First-principles data

We ran r2SCAN on In₃Pd₄Sb₅ [P4̄3m] and found that its rigidity modulus is 18 GPa and its modulus of elasticity is 50 GPa. When the (102) surface of famatinite Cu3SbS4 [I-42m] is calculated with r2SCAN (remark: on (102), next to Cu and S), the r2SCAN H₂(g) dissociative chemisorption barrier is 0.93 eV and the TS energy for H₂ bond scission calculated with the r2SCAN meta-GGA is 0.93 eV. When scandium vanadate [P1̄] is calculated with r2SCAN+rVV10, the V/N is 11 Å3/atom. Experimentally, ScVO4 (I41/amd) has a volume of 11.79 Å³/atom (296 K, diffraction). We ran r2SCAN+D4 on 1T-zirconium ditelluride and found that its V/N is 32 Å3/atom. We ran r2SCAN on CdBe₄Mg₃H₁₆ [P4̄] and found that its rigidity modulus is 10 GPa and its modulus of elasticity is 23 GPa. When Tc₃PaB₂ [P6/mmm] is calculated with r2SCAN, the calculated density is 11.15 g/cm^3, the E_compound − E_competing phases is 86 meV per atom, the atomization energy per atom is 6.62 eV atom⁻¹ and the electronic DOS g(EF) is 0.87 per eV per atom. When monoclinic BiLaOS₂ (001) is calculated with r2SCAN+rVV10, the surface energy γ is 0.3 J m-2. We ran r2SCAN on CALYO (101) [I4mm] and found that its surface energy γ is 1.5 J m-2. We ran r2SCAN, Reuss's bound at 300 K on CrAl₃Ac₄O₁₂ [Im3̄m] and found that its r2SCAN Reuss-averaged bulk modulus at 300 K is 192.1 GPa. When Zn₃Ir₅Nb₅Mg₂Sb₂ [Imm2] is calculated with r2SCAN, the calculated density is 10.71 g/cm^3, the E_compound − E_competing phases is 101 meV per atom and the atomization energy per atom is 5.19 eV atom⁻¹. We ran r2SCAN on Au₂PtBa₂ [Amm2] and found that its V/N is 30 Å3/atom. We ran r2SCAN on Zr8C5O4 [P21/m] and found that its magnetic moment per atom is 0.0 μB/atom.